According to WC, BaCo2F6 (P-31m) has a largest spin moment on one atom of 2.548 μB.

At the rev-vdW-DF2 level, trigonal VZrS2Se2 (P-3m1) (at 1 GPa) shows a largest spin moment on one atom of 1.057 μB.

According to DFT-r2SCAN, trigonal PbMn2SeTe2 (P3m1) (remark: not the ground state) has a largest spin moment on one atom of 4.485 μB.

At the DFT-HSE06 level, cubic Cs2CrBr6 (cesium chromium bromide) (Fm-3m) (+2% uniaxial strain along [110]) shows a largest spin moment on one atom of 3.052 μB.

According to HSE06+D3, monoclinic C16H24I4CuN2 (C2) has a largest spin moment on one atom of 0.409 μB.

According to PBEsol+SOC, cubic Rb2NaSmCl6 (rubidium sodium samarium chloride) (Fm-3m) (on the lattice of Cs2NaSmCl6) has a largest spin moment on one atom of 4.975 μB and a largest orbital moment on one atom, in size of 2.430 μB.

At the DFT-HSE06 level, tetragonal Sr3Fe2O4Br2 (I4/mmm) (on the lattice of Sr3Fe2O4Cl2) shows a largest spin moment on one atom of 3.704 μB.

According to DFT-PBEsol, MnHgF2 (C2/m) (+3% biaxial strain in the (001) plane) has a largest spin moment on one atom of 4.441 μB and a mean in-plane stress, positive in tension of 2.615 GPa.

According to M06-SX, cubic Mn2CoSi (manganese cobalt silicide) (F-43m) (remark: doubtful: the cells may be in different spin or electronic states, so their differences needn't come from the stated change) has a largest spin moment on one atom of 4.017 μB.

According to DFT-PBEsol, monoclinic TiVO4 (titanium vanadium oxide) (C2/m) has a largest spin moment on one atom of 0.871 μB.

Experiment gives CuF2 (monoclinic distorted rutile, P21/c) an ordered moment of 0.75 μB (for Cu, neutron powder diffraction). At the rMGGAC level, orthorhombic CuF2 (copper fluoride) (Cmce) (remark: not the ground state) shows a largest spin moment on one atom of 0.831 μB.

At the DFT-PBEsol level, trigonal Fe-Co compound Fe2Co3 (P3m1) (-1% uniaxial strain along [0001]) shows a largest spin moment on one atom of 2.449 μB, an energy relative to the unstrained cell of 1.039 meV/atom and a uniaxial stress, positive in tension of -3.075 GPa.

At the DFT-HSE06 level, trigonal KLaFeCl6 (potassium lanthanum iron chloride) (P312) shows a largest spin moment on one atom of 3.663 μB.

At the mBJ level, rhombohedral MoBiF6 (molybdenum bismuth fluoride) (R-3) shows a largest spin moment on one atom of 2.672 μB.

At the HISS level, monoclinic WV2SnS8 (tungsten vanadium tin sulfide) (P2/m) shows a largest spin moment on one atom of 1.888 μB.

According to DFT-HSE06, tetragonal AgTlCoCl4 (silver thallium cobalt chloride) (I-4) (spins parallel) has a largest spin moment on one atom of 2.617 μB.